First-principles data

When Sn3C2Ge (space group P3m1) is calculated with revPBE+D3(BJ), the average volume per atom is 19.8 Å3/atom.

As measured, BiFeO3 (R3c) has a volume of 12.40 Å³/atom (10 K, diffraction). When rhombohedral BiFeO3 (space group R3c, no. 161) is calculated with PET-OMat-S (machine-learned potential) (remark: not the ground state), the average volume per atom is 12.9 Å3/atom.

When Co2Mn3Ni7 (space group P2/m, no. 10) ((001) plane strained biaxially by +1.6%) is calculated with MACE-MPA-0 (machine-learned potential), the average volume per atom is 11.7 Å3/atom.

In experiments on AlN (P63mc), the volume is 10.43 Å³/atom (diffraction). We ran PET-OMat-S (machine-learned potential) on w-AlN and found that its average volume per atom is 10.6 Å3/atom.

As measured, InSb (F-43m) has a volume of 33.85 Å³/atom (diffraction). When InSb (space group P-6m2, no. 187) is calculated with LAK, the average volume per atom is 29.3 Å3/atom.

We ran DFT (LDA) on Sc3AlN4 (space group Pmmm) and found that its average volume per atom is 10.3 Å3/atom.

When HgSe3Zn2 (space group Immm, no. 71) (7.5 GPa) is calculated with PET-OMAD-S (machine-learned potential), the average volume per atom is 18.3 Å3/atom.

We ran rev-vdW-DF2 on ordered SnS0.5Se0.5 (space group P2_1/c, no. 14) and found that its average volume per atom is 26.1 Å3/atom.

Experimentally, unstrained AgBiSe2 (R-3m) has a volume of 24.77 Å³/atom (diffraction). When β-AgBiSe2 ((10-10) plane strained biaxially by +0.8%) is calculated with DFT-PBE, the average volume per atom is 25.4 Å3/atom.

Experiment gives BiIn (P4/nmm) a volume of 29.88 Å³/atom (diffraction). We ran PET-OMAD-S (machine-learned potential) on BiIn (space group P4/nmm, no. 129) and found that its average volume per atom is 29.0 Å3/atom.

When unstrained Ti2N (I41/amd) is measured, the volume is 12.58 Å³/atom (diffraction). We ran GFN1-xTB (tight binding) on delta′-Ti2N (space group I41/amd) (-1.5% biaxial strain in the (001) plane) and found that its average volume per atom is 12.1 Å3/atom.

We ran DFT-PBEsol on BaO6PbZr2 (space group I4mm, no. 107) and found that its average volume per atom is 14.5 Å3/atom.

We ran DFT-PBEsol on α-AlNaO2 (space group R-3m, no. 166) and found that its average volume per atom is 9.5 Å3/atom.

When Cl6Cs2LaNa (space group P4/mmm, no. 123) (8 GPa) is calculated with DFT (r2SCAN), the average volume per atom is 27.0 Å3/atom.

When Al3N4Y (space group P3m1, no. 156) is calculated with DFT-PBEsol, the average volume per atom is 12.1 Å3/atom.

When SSeW (space group P-3m1, no. 164) is calculated with GFN1-xTB (tight binding), the average volume per atom is 17.9 Å3/atom.

In experiments on BaSi2 (P-3m1), the volume is 25.20 Å³/atom (diffraction). We ran PET-OMat-S (machine-learned potential) on trigonal BaSi2 (space group P-3m1) and found that its average volume per atom is 25.7 Å3/atom.

We ran EAM (force field) on Al3CuNi2 (space group Pm, no. 6) ((100) plane strained biaxially by +1.5%) (remark: doubtful: it relaxed to a cell whose proportions differ from the given one's by over 8%) and found that its average volume per atom is 14.3 Å3/atom.

When Al6Cu6Lu (space group Immm, no. 71) ((001) plane strained biaxially by -1.6%) is calculated with DFT-PBE, the average volume per atom is 14.3 Å3/atom.

When Mg2PbSr (space group P4/mmm, no. 123) is calculated with LAK, the average volume per atom is 31.4 Å3/atom.

We ran MACE-MPA-0 (machine-learned potential) on Ag2SeP (space group R-3m) and found that its average volume per atom is 19.3 Å3/atom.

When Li6S2HI (space group C2) (-3% biaxial strain in the (001) plane) is calculated with PBEsol+D3, the average volume per atom is 16.7 Å3/atom.

Measurements on unstrained Si2N2O (Cmc21) find a volume of 11.70 Å³/atom (diffraction). When Si2N2O (space group Cmc21) (-1% uniaxial strain along [100]) is calculated with PET-MAD-S 1.6 (machine-learned potential), the average volume per atom is 11.8 Å3/atom.

In the lab, Pd2Si (P-62m) shows a volume of 13.94 Å³/atom (diffraction). We ran rev-vdW-DF2 on Pd2Si (space group P6_3/mmc, no. 194) and found that its average volume per atom is 14.2 Å3/atom.